Calculated properties

compound; space group; case; experimental value; functional; remark; result
KCO2(NO3); P1; -; -; r²SCAN; -; "density 1.86 g/cm³; energy above competing phases 27 meV/atom; cohesive energy 4.58 eV/atom"
RbLiGeO3; P2_1; gap: G0W0; -; the Bethe-Salpeter equation (on r2SCAN's bands); -; "binding energy of the lowest singlet exciton by the Bethe-Salpeter equation 1.051 eV; height of the first bright exciton above the lowest singlet 0.000 meV; separation of the lowest singlet from the first that isn't dark 0.000 meV; total oscillator strength of the first bright exciton 0.26 per nm³; best-polarised oscillator strength of the first bright exciton 0.8 per nm³; height of the lowest singlet exciton above the lowest triplet 266.8 meV"
Cs2PtGe; Cmcm; -; -; r2SCAN+rVV10; -; energy of formation -0.33 eV/atom
MgZrN2; R-3m; -; -; r2SCAN, with polar phonons by Feynman's polaron; -; mass of the electrons' large polaron 0.453 mₑ
CaSnTe2; P4/mmm; -; -; r2SCAN+rVV10; -; energy of formation -1.09 eV/atom
Tl3Se4; Fd-3m; -; -; r²SCAN; -; volume 30.3 Å³/atom
Cs2CaGeF6; Fm-3m; -; -; HSE; without LO-TO splitting; top optical phonon 423 cm-1
ThCr2Si2-type BaNi2As2; -; -; -; r²SCAN; -; spin polarisation of the current, negative for the minority spin 0.0 %
KPdBi; Cmcm; -; -; r2SCAN+rVV10; -; energy of formation -0.42 eV/atom
Re2CuAl2; I4/mmm; -; -; r2SCAN+rVV10, from the Fermi surface; -; mean plasma frequency 3.93 eV
Li2TiZn3; P4/mmm; -; -; anisotropic Eliashberg theory in PBEsol; -; superconducting temperature by anisotropic Eliashberg theory 0.7 K
BaAuH; P-6m2; -; -; r2SCAN+rVV10; -; theoretical band gap 1.78 eV
K3Au3P2; R-3m; -; -; GGA-PBEsol; -; energy of formation -0.47 eV/atom
CaPt2B; P6_222; -; -; r²SCAN; -; volume 16.3 Å³/atom
NaMgF3 (sodium magnesium fluoride); I4/mcm; -; -; r²SCAN; without LO-TO splitting; top optical phonon 548 cm-1
Li2PbGeS4; I-42m; -; band gap = 2.41 eV; r2SCAN+rVV10; -; theoretical band gap 2.61 eV